Calculated properties

crystal	symmetry	case	functional	result	experiment
PbSi2CGe2	P3m1	-	vdW-DF-C09	density of states within about 0.2 eV of the Fermi level 0.256 states/eV per atom	-
Fe3CoPdNi	P4mm	-	DFT-PBEsol	density of states within about 0.2 eV of the Fermi level 1.010 states/eV per atom; spin polarisation near the Fermi level -67.63 %; largest spin moment on one atom 2.787 μB	-
HgZnS2	P3m1	-3.6% biaxial strain in the (0001) plane, other dimensions held	PBE+U	theoretical smallest direct gap 0.412 eV	-
LiAg2Ga	Fm-3m	-	DFT-PBE	density of states within about 0.2 eV of the Fermi level 0.281 states/eV per atom; mean Fermi velocity 11.79 10⁵ m/s	-
Ge4S2SeTe	I-4m2	-	DFT (r2SCAN)	lattice constant a 5.632 Å; lattice constant c 11.16 Å; density 5.266 g/cm³; mean distance to the nearest neighbour 2.704 Å	-
PrFe2GaBi	I4mm	-	DFT (LDA)	density 9.538 g/cm³; mean distance to the nearest neighbour 2.520 Å; lattice constant a 4.127 Å; lattice constant c 10.86 Å; mean distance from the Bi site to its 4 nearest neighbours 2.543 Å	-
Pb2BiVO6	Pmm2	-	DFT-PBE	volume 17.3 Å³/atom	Pb2BiVO6 (Pc): volume 16.36 Å³/atom (diffraction)
calcite-type ferrous carbonate	-	-1% equibiaxial strain in (11-20)	DFT-PBEsol	lattice constant a 4.650 Å; lattice constant c 14.74 Å; density 4.141 g/cm³; mean distance to the nearest neighbour 1.450 Å; shortest distance from C to its first shell of neighbours 1.291 Å; longest distance from C to its first shell of neighbours 1.291 Å	unstrained FeCO3 (siderite, R-3c): a = 4.72, c = 15.46 Å (about 95% FeCO3), density 3.96 g/cm³ (specific gravity)